Calculated properties

With DFT-r2SCAN, we obtain for Mg2P2O7 (P21/c) an effective mass of electrons of 0.46 m0. Calculations on C8H10 (Pbca) (-1.5% biaxial strain in the (100) plane) with non-SCC DFTB+LJ (tight binding) yield a calculated bandgap energy of 8.10 eV. With r2SCAN+D3(BJ), we obtain for C10H6Cl2AuI4N2 (P-1) (-1% biaxial strain in the (001) plane) a cell volume per atom of 17.7 A^3/atom. Calculations on HfSi2 (P6222) with r2SCAN+SOC yield a cell volume per atom of 16.0 A^3/atom. In experiments on HfSi2 (Cmcm), the volume is 16.23 Å³/atom (diffraction). With rev-vdW-DF2, we obtain for C2N2Te2 (P212121) (at 2 GPa) an effective mass of electrons of 1.36 m0. Calculations on CsCl-type ScSb with PET-OMat-S (machine-learned potential) yield a cell volume per atom of 23.8 A^3/atom. In experiments on ScSb (Fm-3m), the volume is 24.87 Å³/atom (diffraction). With DFT (LDA), we obtain for NbS3-I (P-1) (+4.5% shear strain between [100] and [010]) a calculated bandgap energy of 0.29 eV. In the lab, unstrained NbS3 (P-1) shows a band gap of 1.0 eV (photoconduction edge). Calculations on Rb2SrCdSb2 (P-4m2) with DFT-PBEsol yield a cell volume per atom of 37.6 A^3/atom. With rVV10, we obtain for YGaI2Cl2 (P-1) (-2% biaxial strain in the (001) plane) (remark: doubtful) an effective mass of electrons of 1.15 m0. Calculations on VCo6Ge6 (P6/mmm) with DFT-r2SCAN yield a calculated density of 8.393 g cm⁻³, an avg. NN distance rNN of 2.434 Å, a cell parameter a of 4.990 Å, a unit-cell edge length c of 7.709 Å and an average of the 20 shortest interatomic distances from the V site of 3.010 Å. Calculations on NiGe2 (I4/mmm) with DFT-r2SCAN yield a calculated density of 7.641 g cm⁻³, an avg. NN distance rNN of 2.529 Å, a cell parameter a of 3.407 Å, a unit-cell edge length c of 7.638 Å and a shortest distance between nickel and a neighbouring atom of 2.563 Å. Calculations on FePt6Pd (P4/mmm) with EAM (force field) yield a cell volume per atom of 14.4 A^3/atom. With rev-vdW-DF2, we obtain for W3ZrS8 (P-6m2) a density of electronic states g(E) within roughly 0.4 eV on either side of the Fermi level of 0.146 states/eV per atom. With r2SCANh, we obtain for Hg2Be4S3Se3 (P3m1) a calculated bandgap energy of 2.00 eV. With rev-vdW-DF2, we obtain for SeO2 (P42/mbc) (+6.75% shear strain between [110] and [001]) an E_onset (α = 10 μm⁻¹) of 3.765 eV, a R(589 nm) of 16.31 %, a n(589 nm) of 2.355, a k at 589 nm of 0.000, a n(193 nm) of 1.555 and a k at 193 nm of 1.353. When unstrained SeO2 (P42/mbc) is measured, the refractive index is 1.76 (at 589 nm). Calculations on SrPdNiAl5 (Imm2) with PET-OMat-S (machine-learned potential) yield a Voigt–Reuss–Hill shear modulus of 42.05 GPa, a Young's modulus E in the Hill approximation of 106.1 GPa, a Poisson's ratio (Voigt–Reuss–Hill average) of 0.262, a polycrystalline longitudinal sound velocity of 5.465 km/s, a polycrystalline transverse sound velocity of 3.105 km/s and an elastic Debye temperature θD of 388.9 K.